| crystal | symmetry | system | theory | result | measured |
|---|---|---|---|---|---|
| Mo$_6$K$_3$O$_{16}$ | #51 | - | DFT (r2SCAN) | calculated band-gap energy 0.00 eV | - |
| V2MoO8 | P1 | - | hybrid DFT (HSE06) | calculated band-gap energy 2.60 eV | - |
| LaFeTeO6 | P-31c | - | r²SCAN+U | net magnetization 0.00 μB per atom | - |
| ZrSrTeSe$_2$ | #62 | - | hybrid DFT (HSE06) | calculated smallest valence-to-conduction band separation at the same k-point 0.45 eV | - |
| PdSi$_2$Se$_5$ | #8 | - | an optimally tuned hybrid (PBE-based, with a spin-orbit correction) | calculated difference between the minimum direct gap and the fundamental gap with the optimally tuned hybrid functional 0.68 eV | - |
| Cs$_2$Te$_3$ | #69 | - | DFT-PBE | net magnetization 0.00 μB per atom | - |
| UMnN$_2$ | #59 | - | DFT (r2SCAN) | V/N 14.1 Å3/atom | - |
| SnGe$_2$As$_3$ | #12 | - | optB86b-vdW | V/N 24.9 Å3/atom | - |
| α-GeSe | Pnma | - | r²SCAN+rVV10 | incompressibility 29 GPa | bulk modulus 37.9 GPa |
| Fe$_2$Ba$_2$O$_5$ | #11 | - | r²SCAN+U | V/N 18.2 Å3/atom | - |
| Be$_3$Cs$_2$S$_4$ | #72 | - | hybrid DFT (HSE06) | V/N 21.7 Å3/atom | - |
| Ta$_4$SiH$_5$ | #129 | - | DFT (r2SCAN) | formation energy -0.16 eV/atom | - |
| Rb2NaLiO2 | P4/nmm | - | DFT (r2SCAN) | net magnetization 0.00 μB per atom | - |
| UNa$_2$Te$_2$O$_{10}$ | #12 | - | DFT (r2SCAN) | crystallographic density D$_x$ 5.55 g/cm³; ΔE vs. competing phases 28 meV per atom; E$_{coh}$ 4.57 eV/atom | - |
| Al$_3$Zr$_5$ | #140 | - | DFT-PBE | net magnetization 0.18 μB per atom | - |
| Rb2CaH4 | I4/mmm | - | hybrid DFT (HSE06) | calculated band-gap energy 4.43 eV | - |
| Mo$_2$Cl$_3$F$_3$ | #63 | - | r²SCAN+rVV10 | V/N 19.5 Å3/atom | - |
| CoMnCaSi$_2$ | #129 | double counting: fixed, kelvin: 600 | PBEsol+DMFT at 600 K with a fixed double counting | relative DMFT spectral weight of the magnetic ions at the poorer gap edge (taken as 0 for no gap or a gap set by a wide band) 0.0 % | - |
| ZrNiBe2 | P21/m | no spin | DFT (r2SCAN) | crystallographic density D$_x$ 5.64 g/cm³; E$_{coh}$ 4.78 eV/atom; density of states at the Fermi energy 0.61 per eV per atom | - |
| ReUPN | #129 | - | DFT (r2SCAN) | largest atomic magnetic moment 1.38 μB; saturation magnetisation μ_0M_s 0.27 T; abs((N_↑ − N_↓)/(N_↑ + N_↓)) at E$_F$ 66 %; ferromagnetic stabilization energy relative to the lowest competing magnetic order 50 meV per magnetic atom | - |
| AuLuSe$_2$ | #166 | - | r²SCAN+rVV10 | net magnetization 0.00 μB per atom | - |
| Hg$_2$SiO$_4$ | #70 | - | hybrid DFT (HSE06) | net magnetization 0.00 μB per atom | - |
| V$_4$La$_3$O$_{12}$ | #204 | - | DFT-PBE | net magnetization 0.00 μB per atom | - |
| Li4P2Se6 | C2/m | - | hybrid DFT (HSE06) | calculated band-gap energy 2.68 eV | - |